Calculated properties

Sc₅MgN₆ [C2/m]; r²SCAN+rVV10; mean atomic volume 11 Å3/atom
Ti3Br2Cl4 [P1]; rev-vdW-DF2 (remark: doubtful: it relaxed to a cell whose proportions differ from the given one's by over 8%); mean atomic volume 20 Å3/atom
In₂BaTe₄ [P4/nbm]; HSE06; mean atomic volume 38 Å3/atom
Fe₂HfGe [Fm3̄m]; MACE-MPA-0 (machine-learned potential); mean atomic volume 13 Å3/atom
Ga₂Co [P4/mmm]; r2SCAN; mean atomic volume 15 Å3/atom
Ca3Zn4 [Immm]; r²SCAN+rVV10; mean atomic volume 24 Å3/atom
MgNa₄SiGeSe₆ [P1]; SevenNet-l3i5 (machine-learned potential); mean atomic volume 25 Å3/atom
AlAg₂Sc₂ [Cmmm]; PBEsol; mean atomic volume 19 Å3/atom
V₃KRb₂Cl₁₈ [Imm2]; SevenNet-0 (machine-learned potential); mean atomic volume 32 Å3/atom
Ca3YZr2N6 [C2/m]; PET-MAD-S 1.6 (machine-learned potential); mean atomic volume 14 Å3/atom
SnZrS₃Se [Pm]; rev-vdW-DF2; mean atomic volume 24 Å3/atom
Ba4Ca8Al3Pb [Cm]; r2SCAN; mean atomic volume 40 Å3/atom
TaYSe₄ [C2/c]; r2SCAN; mean atomic volume 25 Å3/atom
RuCoW₈Ta₁₀ [I4/mmm]; r²SCAN+rVV10; mean atomic volume 16 Å3/atom
TiPtPdAu [I-4m2]; PBEsol; mean atomic volume 15 Å3/atom
Sn₃Au₃K [Pmmn]; r²SCAN+SOC; mean atomic volume 24 Å3/atom; vs measured: volume 23.64 Å³/atom (293 K, diffraction)
Zr₃ScY₂N₆ [C2/m]; r2SCAN; mean atomic volume 13 Å3/atom
IrSrSi₃ [Fmm2]; PET-MAD-S 1.6 (machine-learned potential); mean atomic volume 18 Å3/atom
MnMgSTe [Pmc2₁]; SevenNet-0 (machine-learned potential); mean atomic volume 27 Å3/atom
Co₃Mn₂Ge [P3̄m1]; PBEsol; mean atomic volume 11 Å3/atom
hexagonal SnNi₃; PBEsol; mean atomic volume 12 Å3/atom; vs measured: volume 12.89 Å³/atom (diffraction)
CuRuMo₂ [P4mm]; MACE-MPA-0 (machine-learned potential); mean atomic volume 14 Å3/atom
PtTiS₃Se [Cm]; MACE-MPA-0+D3(BJ) (machine-learned potential); mean atomic volume 19 Å3/atom
Fe₅SbAs₃ [Imm2]; PET-OMat-S (machine-learned potential); mean atomic volume 15 Å3/atom